First-principles data

BN (P6₃/mmc), under biaxial strain of +2% in the (0001) plane, other dimensions fixed by r²SCAN+rVV10 (remark: without LO-TO splitting) → highest phonon wavenumber at q = 0 (without LO–TO splitting) 1266 cm^-1; vs experiment: unstrained BN (hexagonal, P63/mmc): highest zone-centre phonon = 1370 cm⁻¹ (Lorentz oscillator parameters from literature infrared data)